1. LiH3S2 in C2/m: HSE06+D3 atomic volume 16.5 Å3/atom
2. orthorhombic Cr1 Mo1 N1 Pd1 W1 in #47: r²SCAN atomic volume 12.9 Å3/atom
3. orthorhombic Ag3 Al6 Au5 in #38: r²SCAN atomic volume 16.4 Å3/atom
4. monoclinic As8 Ge3 Si1 Zn4 in #5: SevenNet-l3i5 (machine-learned potential) atomic volume 23.4 Å3/atom
5. rhombohedral Al4 Ir2 Mn1 in #166: GGA-PBEsol atomic volume 14.7 Å3/atom
6. monoclinic As2 Cd1 Cu1 P2 Sr4 in #8: GGA-PBEsol atomic volume 26.3 Å3/atom
7. Mg2GeO4 in Fd-3m: TM atomic volume 10.1 Å3/atom; vs experiment: volume 10.01 Å³/atom (diffraction)
8. CdInGaGeN4 in I-4: rSCAN atomic volume 13.2 Å3/atom
9. Al2PSb in Fdd2: HSE06 atomic volume 24.4 Å3/atom
10. hexagonal C1 Mo2 N2 Ta1 in #187: GGA-PBEsol atomic volume 10.2 Å3/atom
11. SrNiCuSi in R3m: SevenNet-0 (machine-learned potential) atomic volume 19.1 Å3/atom
12. monoclinic Ag6 Au3 Cu1 in #5: GGA-PBEsol atomic volume 16.2 Å3/atom
13. monoclinic Co4 Ir2 Pt1 in #5: GGA-PBEsol (remark: doubtful: it relaxed to a cell whose proportions differ from the given one's by over 8%) atomic volume 12.1 Å3/atom
14. orthorhombic I5 In1 Tl4 in #71: HSE06 atomic volume 44.6 Å3/atom
15. orthorhombic Al2 Lu3 N1 Sc3 in #42: r²SCAN+SOC atomic volume 20.7 Å3/atom
16. Pb2Sn2SeTe2S in Pm: PET-OMat-S (machine-learned potential) atomic volume 31.5 Å3/atom
17. GeSiO4 in Pc: r²SCAN atomic volume 15.4 Å3/atom
18. monoclinic Fe2 Pt3 Rh4 in #12: GGA-PBEsol (remark: not the ground state) atomic volume 13.7 Å3/atom
19. tetragonal B2 In2 P1 Sb3 in #115: r²SCAN atomic volume 23.8 Å3/atom
20. orthorhombic Fe1 Ni6 in #71: SevenNet-0 (machine-learned potential) atomic volume 10.9 Å3/atom
21. Bi2O2ClBr in P4mm: r²SCAN+D3(BJ) atomic volume 19.7 Å3/atom
22. hexagonal La3 Ni1 Pd2 Sn3 in #189: r²SCAN+rVV10 atomic volume 23.1 Å3/atom
23. monoclinic Co1 Ni3 Pd1 in #8: GGA-PBEsol atomic volume 11.3 Å3/atom
24. orthorhombic Mo2 Pt1 Ti3 in #65: r²SCAN atomic volume 15.5 Å3/atom